Calculated properties

crystal, space group, case, theory, remark, result, experiment
ordered Hf0.5Ti0.5Se1.5Te0.5, -, two-dimensional crystal, WC, doubtful, "near-Fermi-level density of states (DOS, window half-width ≈ 0.2 eV) 0.271 states/eV per atom", -
4H-silicon carbide, -, -0.8% biaxial strain in the (0001) plane, GGA-PBE, without LO-TO splitting, ω_max(Γ) 902 1/cm, "unstrained SiC (3-layer polytype, F-43m): highest zone-centre phonon 795 cm⁻¹ (Raman)"
ZnMg2O3, P-3m1, +1% biaxial strain in the (11-20) plane, WC, -, CBM effective mass 0.30 m_e, -
PdCrO2, C2/m, +1.5% uniaxial strain along [010], GGA-PBE, "doubtful: the average over energy may be far from the value at the Fermi level itself, and can even change the other way", "near-Fermi-level density of states (DOS, window half-width ≈ 0.4 eV) 0.314 states/eV per atom", -
CuIr, P-6m2, -, GGA-PBEsol, -, V/N 13.0 Å³/atom, -
HfLi8O6, R-3, at 3 GPa, PET-MAD-S 1.6 (machine-learned potential), -, V/N 8.5 Å³/atom, -
CuHf, Pm-3m, -, AM05, -, ΔE_f -0.08 eV per atom, -
AgNaO, I4/mmm, -, DFT-LDA, -, CBM effective mass 0.53 m_e, -
ZrHf2Y, Pmm2, -, r2SCAN meta-GGA, -, lowest Γ-point phonon frequency excluding acoustic modes (imaginary reported as negative) 73.70 1/cm, -
Ga2Al3Sb5, Imm2, "-2.25% biaxial strain in the (100) plane, other dimensions held", r2SCAN meta-GGA, -, mean nearest-neighbour (NN) spacing 2.618 Å; minimum first-shell coordination distance d_min of Ga 2.608 Å; longest Ga–X distance (X = first-shell neighbor) 2.632 Å, -
Ge2Ga2Te5, P-3m1, -, MS2, -, "near-Fermi-level density of states (DOS, window half-width ≈ 0.2 eV) 0.352 states/eV per atom", -
Bi6Se2Te7, C2/m, -, r2SCAN+D3(BJ), -, hole conductivity effective mass (directional harmonic mean) 0.205 m_e, -
PbFe2BaO6, P4/mmm, -, GGA-PBE, -, net magnetic moment μ 0.74 μB per atom, -
Zr2SeTe3, P3m1, P3m1 order with 20% unlike pairs, PBE+D3(BJ), -, "near-Fermi-level density of states (DOS, window half-width ≈ 0.4 eV) 0.459 states/eV per atom", -
MoTiN2, P-3m1, at 5 GPa, GGA-PBEsol, -, V/N 9.5 Å³/atom, -
Se2MoO9, Cmmm, -, PET-OMat-S (machine-learned potential), -, lowest Γ-point phonon frequency excluding acoustic modes (imaginary reported as negative) -239.2 1/cm, -
ordered MgSe0.75Te0.25, P3m1, -, SevenNet-0+D3(BJ) (machine-learned potential), -, B_0 48 GPa, -
Cu3InS3, R-3, -, MACE-MPA-0 (machine-learned potential), -, lowest Γ-point phonon frequency excluding acoustic modes (imaginary reported as negative) 68.34 1/cm, -
BiSbSe3, R3m, -, DFT-LDA, -, B_0 47 GPa, -
ordered Zr0.5Ti0.5O2, P-4m2, at 12 GPa, GW (G0W0@PBE), -, calculated lowest direct bandgap 4.035 eV, "Zr0.5Ti0.5O2 (alloy, Pbcn) at ambient pressure: band gap 3.65 eV (diffuse reflectance at room temperature)"
NbAg3S4, P-43m, -, GGA-PBEsol, -, lowest Γ-point phonon frequency excluding acoustic modes (imaginary reported as negative) 50.22 1/cm; average ε_∞ 5.299; static refractive index n(0) averaged over directions 2.302; signed birefringence (n_ε − n_ω) 0.000, -
BaLaC12, P4/mmm, -, DFT-LDA, doubtful: it includes the strain energy of another functional's geometry, ΔE_f 1.61 eV per atom, -
cubic zirconium dioxide, Fm-3m, at 8 GPa, GGA-PBE, without LO-TO splitting, ω_max(Γ) 573 1/cm, "ZrO2 (monoclinic, P21/c) at ambient pressure: highest zone-centre phonon 753 cm⁻¹ (powder, Raman spectroscopy)"
MnCu2SiO4, Pc, -, PBE+U, -, unit-cell parameter a 5.639 Å; lattice constant b 5.730 Å; c 8.278 Å; conventional unit cell angle β 130.0 °, -
zirconium ditelluride, P-3m1, +2.25% biaxial strain in the (0001) plane, r2SCAN+rVV10, -, "near-Fermi-level density of states (DOS, window half-width ≈ 0.2 eV) 0.157 states/eV per atom; mean Fermi velocity ⟨v_F⟩ 3.320 10⁵ m/s; strain energy per atom 7.967 meV atom⁻¹; mean in-plane normal stress in the tension-positive convention 1.772 GPa", -
PtZrS2Se2, -, "two-dimensional crystal, on the lattice of ZrSnS2Se2", HSE06 hybrid DFT, -, calculated lowest direct bandgap 1.558 eV, -
cubic aluminum nitride, F-43m, -, DFT-LDA, -, V/N 10.2 Å³/atom, AlN (P63mc): volume 10.43 Å³/atom (diffraction)
Ru4PdNi3Si4, Pm, -0.5% uniaxial strain along [010], PET-OMat-S (machine-learned potential), -, V/N 12.6 Å³/atom, -
GaTi6Sb, P-6m2, at 7.5 GPa, PET-OMat-S (machine-learned potential), -, V/N 16.2 Å³/atom, -
SrAuMnAs2, I-4m2, -, LAK, -, "near-Fermi-level density of states (DOS, window half-width ≈ 0.2 eV) 0.254 states/eV per atom; spin polarization near the Fermi level 61.04 %; maximum site-projected spin moment 4.120 μ_B", -
ordered Pd2Ge0.5Si0.5, C2/m, -, PET-OMat-S (machine-learned potential), doubtful, Voigt–Reuss–Hill shear modulus 22.51 GPa; aggregate Young's modulus Y (VRH) 64.13 GPa; Hill-averaged Poisson ratio 0.424; longitudinal wave velocity of the polycrystalline aggregate 4.375 km s⁻¹; shear sound speed (polycrystalline) 1.586 km s⁻¹; Debye temperature derived from elastic moduli 211.6 K, -
cesium chromium triiodide, P63/mmc, -, GGA-PBEsol, -, ΔE_f -0.96 eV per atom, -